scandium indium nitride (Sc2InN3) (space group I4/mmm, tetragonal) by DFT-r2SCAN (remark: without LO-TO splitting) → ω_max(Γ) 588 cm⁻¹
Ti-Zr-Zn compound TiZr2Zn3 (space group P4/mmm, tetragonal) by DFT-PBEsol (remark: doubtful) → Drude plasma energy ħω_p averaged over directions 1.668 eV, ωp (basal plane) 1.738 eV, c-axis Drude plasma frequency 1.520 eV, orientation-averaged ρλ product 59.09 10⁻¹⁶ Ω m², in-plane ρ0 × λ (⊥ c) 54.73 10⁻¹⁶ Ω m², product of resistivity and electron mean free path along the c direction 70.29 10⁻¹⁶ Ω m²
lanthanum yttrium oxide (space group P-3m1, trigonal), at p = 7.5 GPa by vdW-DF3-opt2 → theoretical band-gap energy 3.90 eV
Cs2GeF2Cl4 (space group I4/mmm), +2% biaxial strain in the (001) plane by DFT-r2SCAN (remark: without LO-TO splitting) → ω_max(Γ) 605 cm⁻¹
wurtz-stannite copper zinc silicon sulfide, under biaxial strain of +0.75% in the (001) plane by DD-RSH-CAM → theoretical band-gap energy 3.26 eV; vs experiment: unstrained Cu2ZnSiS4 (orthorhombic, wurtzite-derived, Pmn21): band gap 3.25 eV
cesium potassium sulfide (CsKS) (space group R-3m, rhombohedral) by DFT-r2SCAN → volume per atom 39.7 Å3/atom
Ti2TaAlC2 (space group P63mc) by DFT-r2SCAN → volume per atom 12.8 Å3/atom
cinnabar-type HgSe (space group P3121), on the lattice of CdSe by DFT-r2SCAN → average distance from each atom to its closest neighbor 2.529 Å, mean distance between the mercury site and the 4 closest atoms 2.792 Å
cesium silver fluoride (CsAg2F3) (space group Immm, orthorhombic) by SevenNet-0+D3(BJ) (machine-learned potential) → volume per atom 19.4 Å3/atom
half-Heusler RuZrTe by DFT-PBEsol → B0 155 GPa
BiTe2 (space group C2/m) by DFT-r2SCAN → density 6.990 g/cm³, average distance from each atom to its closest neighbor 2.856 Å, a-axis length 16.21 Å, b lattice parameter 4.503 Å, c lattice constant 6.279 Å, interaxial angle β in the conventional cell 105.8 °
InScAl3N5 (space group R3m), +2.4% uniaxial strain along [0001] by MACE-MPA-0 (machine-learned potential) → strain energy per atom 6.006 meV per atom, uniaxial normal stress (compression negative) 6.455 GPa
Li-Ni compound LiNi (space group R-3m, rhombohedral), at the lattice parameters of MgNi by DFT-HSE06 → net magnetization 0.31 Bohr magnetons per atom
Sr-Ag compound SrAg5 (space group F-43m, cubic), at p = 0.5 GPa by HISS (remark: doubtful) → D(E) averaged from about 0.2 eV below to about 0.2 eV above EF 0.389 states/eV per atom
ordered HgTe0.5S0.5 (space group P-4m2, tetragonal) by SOGGA11 → HgTe–HgS mixing energy (F-43m endmembers as reference) 30.33 meV per atom
MgTe (space group R-3m) by r2SCAN+D4 → volume per atom 33.4 Å3/atom; vs experiment: MgTe (P63mc): volume 32.42 Å³/atom (diffraction)
Co-Cu-Ag-Al compound Co4CuAgAl2 (space group Cmmm, orthorhombic), under biaxial strain of +4.5% in the (001) plane by DFT-r2SCAN → D(E) averaged from about 0.2 eV below to about 0.2 eV above EF 0.438 states/eV per atom, spin polarisation of the electronic states near the Fermi level -21.19 %, maximum local spin moment 1.697 μ_B, strain energy per atom 40.94 meV per atom, mean in-plane normal stress in the tension-positive convention 11.00 GPa
A15 Nb3Si (space group Pm-3n, cubic), -0.5% [110] uniaxial strain by DFT-HSE06 → theoretical band-gap energy 0.00 eV; vs experiment: unstrained Nb3Si (A15, Pm-3n): band gap 0 eV (a metal, no gap)
Ca-Mg-La compound CaMg3La2 (space group P4/mmm, tetragonal) by MACE-MPA-0 (machine-learned potential) → enthalpy of formation -0.10 eV per atom
Mg3PBrI2 (space group Pm, monoclinic) by DFT-r2SCAN → conduction-band effective mass 0.28 m0
Rb2TlInO4 (space group P2/m), +2% biaxial strain in the (010) plane, other dimensions held by DFT-PBEsol → lowest optical-branch frequency at the BZ center (negative for an imaginary mode) 64.63 cm⁻¹
cesium magnesium hydride (Cs2MgH4) (space group I4/mmm, tetragonal) by HISS → theoretical minimum vertical band gap 4.691 eV
KSbSe2 (space group C2/c, monoclinic), at the lattice parameters of KSbS2 by DSH → theoretical band-gap energy 1.82 eV
AlInBP3 (space group Cm, monoclinic) by DFT-HSE06 → maximum zone-centre vibrational frequency of the computational cell 708.6 cm⁻¹
Nb-Pt-Ag compound Nb6PtAg (space group Pm-3, cubic) by r2SCAN+rVV10 → D(E) averaged from about 0.2 eV below to about 0.2 eV above EF 1.163 states/eV per atom
ordered Sn0.25Si0.75O2 (space group P2/m, monoclinic) by HSE06+BSE → 589 nm refractive index with excitonic contributions included 1.847
ordered KC2N2I0.5Br0.5 (space group C2/m, monoclinic) by PET-OMAD-S (machine-learned potential) → shear modulus (VRH average) 3.41 GPa, Hill-averaged Young's modulus 9.24 GPa, maximum zone-centre vibrational frequency of the computational cell 2147 cm⁻¹, Poisson's ratio (Hill) 0.355, speed of sound (longitudinal, polycrystalline) 2.665 km s⁻¹, polycrystalline shear wave velocity 1.264 km s⁻¹
BaLaZn2Sn2 (space group P-3m1), on the lattice of BaSrZn2Sn2 by DFT-r2SCAN (remark: doubtful) → phonon contribution to the basal-plane electrical resistivity at 300 K 84.12 uOhm cm, phonon resistivity ρph parallel to c at T = 300 K 4253 uOhm cm, EPC constant λ 0.512, electronic mean free path at T = 300 K 3.415 nm
Al5N2P3 (space group R3m, rhombohedral) by PET-MAD-S 1.6+D3(BJ) (machine-learned potential) → B0 111 GPa
lithium yttrium lutetium arsenide (Li6YLuAs4) (space group C2/m, monoclinic) by DFT-HSE06 → volume per atom 17.1 Å3/atom
AlRbSiO4 (space group I-4, tetragonal) by PET-MAD-S 1.6 (machine-learned potential) (remark: doubtful: the cell is unstable against strain in DFT) → single-crystal elastic constant C11 141.7 GPa, single-crystal elastic constant C12 12.69 GPa, single-crystal elastic constant C13 47.16 GPa, single-crystal elastic constant C33 104.8 GPa, single-crystal elastic constant C44 -16.05 GPa
ordered HgGa0.5Al0.5 (space group C2/m, monoclinic) by HSE03 → lowest optical-branch frequency at the BZ center (negative for an imaginary mode) 44.57 cm⁻¹